Calculated properties

TaPbSe₂ in P6̄m2, #187 was studied in B3LYP, where its E_f equals -0.74 eV per atom.
Within r2SCAN, corrected for spin-orbit coupling, triclinic TlSbS₂ is found to have an E_f of -0.38 eV per atom.
Within revPBE, tenorite (CuO) is found to have an E_f of -0.46 eV per atom. As measured, it has a formation enthalpy of -37 kcal/mol (298 K).
eitelite Na₂MgC₂O₆ was studied in revPBE, where its E_f equals -1.76 eV per atom.
Within r2SCAN, In₂La₂BaSe₇ in Pbam, #55 is found to have an E_f of -1.71 eV per atom.
BiSeI in Pnma, #62 was studied in SCAN, where its E_f equals -0.35 eV per atom. As measured, BiSeI (Pnma) has a formation enthalpy of -103 kJ/mol, or -0.355 eV per atom (at 298 K, by electromotive force measurements).
Within revPBE, oldhamite (CaS) is found to have an E_f of -2.09 eV per atom. In experiments on it, the formation enthalpy is -482 kJ/mol (cubic).
Within r2SCAN0, corundum-type Ta₂Mg₄O₉ is found to have an E_f of -3.14 eV per atom.
Pr₂Te₄O₁₁ in C2/c, #15 was studied in RPBE, where its E_f equals -1.63 eV per atom.
AuTeI in P2₁/c, #14 was studied in rev-vdW-DF2, where its E_f equals -0.09 eV per atom.
Within OFR2, D8₈ Mn₅Si₃ is found to have an E_f of -0.34 eV per atom. As measured, Mn5Si3 (P63/mcm) has a formation enthalpy of -0.26 eV/atom (D88, 298 K).
vysotskite (PdS) in P42/m was studied in SCAN, where its E_f equals -0.48 eV per atom. When it is measured, the formation enthalpy is -75 kJ/mol.
Bi₂Sr₂O₅ in Pnma, #62 was studied in r2SCAN, where its E_f equals -2.13 eV per atom.
Within PBEsol, L21 GaHfNi₂ is found to have an E_f of -0.59 eV per atom.
Within PET-OMATPES (a learned potential that was trained on r2SCAN), at its own relaxed structure and not DFT's, A15 V₃Ge in Pm3̄n, #223 is found to have an E_f of -0.37 eV per atom. In the lab, it shows a formation enthalpy of -141.2 kJ/mol, or -0.3659 eV/atom (cubic, 298 K).
Cr₂NiO₄ in Fd3̄m, #227 was studied in HSE06+D3 (remark: D3 may have made this false), where its E_f equals -2.12 eV per atom. In the lab, it shows a formation enthalpy of -1375.7 kJ/mol, or -2.0369 eV/atom (cubic, 298 K).